Calculated properties

Q: What does GGA-PBE give for a substitutional aluminum impurity at the silicon site in tetragonal titanium orthosilicate in No. 82 (1 out of 4)?
A: The theoretical widest gap in the density of states around E_F is 4.139 eV and the theoretical electronic gap between occupied and empty levels is 0.000 eV.

Q: What does PBEsol0 give for neutral scandium on the yttrium site in rhombohedral YSc2GaN4 in No. 160 (32 atoms/cell)?
A: The theoretical widest gap in the density of states around E_F is 2.210 eV and the theoretical electronic gap between occupied and empty levels is 2.210 eV.

Task: estimate the MS2 result for a substitutional lead impurity at the indium site in rhombohedral InGaN2 in No. 166 (1 out of 7).
Answer: theoretical widest gap in the density of states around E_F 0.316 eV and theoretical electronic gap between occupied and empty levels 0.000 eV
Measurements on In0.5Ga0.5N (alloy, wurtzite, P63mc) find a band gap of 1.75 eV (film, 295 K, optical absorption).

Task: estimate the GGA-PBE result for a substitutional germanium impurity at the boron site in monoclinic Sr2MgB2O6 in No. 12 (doped with 16.7% germanium).
Answer: theoretical widest gap in the density of states around E_F 1.989 eV and theoretical electronic gap between occupied and empty levels 0.351 eV
As measured, undoped Sr2MgB2O6 (C2/m) has an optical gap of 7.21 eV (single crystal, UV cut-off edge in transmission).

Task: estimate the GGA-PBEsol result for a neutral Cd-on-Mg antisite in MgCdF4 in P4/mmm (24-atom cell).
Answer: theoretical widest gap in the density of states around E_F 3.548 eV and theoretical electronic gap between occupied and empty levels 3.548 eV

Q: What does HSE06 give for a neutral native oxygen interstitial in rhombohedral cesium iodate in No. 160 (35 atoms/cell)?
A: The theoretical widest gap in the density of states around E_F is 3.707 eV and the theoretical electronic gap between occupied and empty levels is 3.707 eV.
In experiments on undoped CsIO3 (R3m), the band gap is 4.2 eV (powder).

Q: What does B3LYP give for a substitutional oxygen impurity at the nitrogen site in aluminum nitride (doped with 25% oxygen)?
A: The theoretical widest gap in the density of states around E_F is 2.753 eV and the theoretical electronic gap between occupied and empty levels is 0.000 eV.
In the lab, undoped AlN (adamantine, P63mc) shows a band gap of 6.2 eV (300 K).

Q: What does RPBE give for a substitutional arsenic impurity at the selenium site (2-fold site) in monoclinic LiPSe2 in No. 9 (1 in every 16, with +2.4% equibiaxial strain parallel to (100) in the ordered crystal's frame)?
A: The theoretical widest gap in the density of states around E_F is 0.506 eV and the theoretical electronic gap between occupied and empty levels is 0.000 eV.

Task: estimate the GGA-PBE result for triclinic silica in No. 1.
Answer: theoretical widest gap in the density of states around E_F 5.640 eV and theoretical electronic gap between occupied and empty levels 5.640 eV
Measurements on SiO2 (quartz, P3121) find a band gap of 9.0 eV (approximate).

Task: estimate the LDA result for a substitutional titanium impurity at the germanium site in rutile germanium dioxide (1 out of 8).
Answer: theoretical widest gap in the density of states around E_F 1.665 eV and theoretical electronic gap between occupied and empty levels 1.665 eV
In experiments on undoped GeO2 (rutile, P42/mnm), the band gap is 4.68 eV.

Task: estimate the mBJ result for Ge3Si3N8 in P-6.
Answer: theoretical widest gap in the density of states around E_F 4.634 eV and theoretical electronic gap between occupied and empty levels 4.634 eV

Q: What does LDA give for tetragonal zinc indium selenide in No. 82?
A: The theoretical widest gap in the density of states around E_F is 0.815 eV and the theoretical electronic gap between occupied and empty levels is 0.815 eV.
In the lab, it shows a band gap of 1.82 eV (defect chalcopyrite, photoelectric).